MnGeO3 (C2/c), spins alternating (001) planes / B1WC / net magnetic moment: 0.0 μB/atom
Mo2MnS2Se4 (P3m1) / DFT (LDA) (remark: not the ground state) / volume: 19 Å³/atom
C6H14N2O10 (P-1, no. 2) / r²SCAN+D4 / volume: 8 Å³/atom; vs expt.: volume 8.50 Å³/atom (93 K, diffraction)
Hf3TiP4 (P-6m2) / DFT (r2SCAN) / volume: 17 Å³/atom
V7Cu (I4/mmm, no. 139) / DFT (r2SCAN) / volume: 13 Å³/atom
CsInBiH (P3m1), +1% biaxial strain in the (0001) plane / DFT (PBEsol) / energy relative to the unstrained cell: 0.943 meV/atom / mean in-plane stress, positive in tension: 0.541 GPa
HFeOSe (Pm, no. 6) / DFT (r2SCAN) (remark: doubtful: two programs disagree under PBEsol) / lattice constant b: 3.113 Å / longest distance from Fe to its first shell of neighbours: 2.034 Å
ordered Cd0.8Zn0.2S0.8Se0.2 (R3m, no. 160) / SevenNet-0 (machine-learned potential) / elastic constant C44: 11.17 GPa / Poisson's ratio (Hill average): 0.378 / longitudinal speed of sound in a polycrystal: 3.902 km/s / transverse speed of sound in a polycrystal: 1.728 km/s / elastic Debye temperature: 196.8 K
NbNi3Ge2 (P63/mmc) / DFT (r2SCAN) / reflectance at 589 nm: 52.40 % / refractive index at 589 nm: 3.612 / extinction coefficient at 589 nm: 3.014 / refractive index at 193 nm: 1.995 / extinction coefficient at 193 nm: 2.626
CdPtF6 (P-31c, no. 163) / DFT (PBEsol) / volume: 14 Å³/atom; vs expt.: CdPtF6 (R-3): volume 13.82 Å³/atom (diffraction)
PtGe7SeTe7 (Cm, no. 8) / DFT (r2SCAN) (remark: doubtful: the cells may differ in a second way, such as a distortion that only some of them made, so their differences needn't come from the stated change) / lattice constant a: 13.87 Å / lattice constant c: 15.01 Å / β of the conventional cell: 103.8 °
Ga5N3As2 (C2, no. 5) / hybrid DFT (HSE06) / theoretical smallest direct gap: 1.493 eV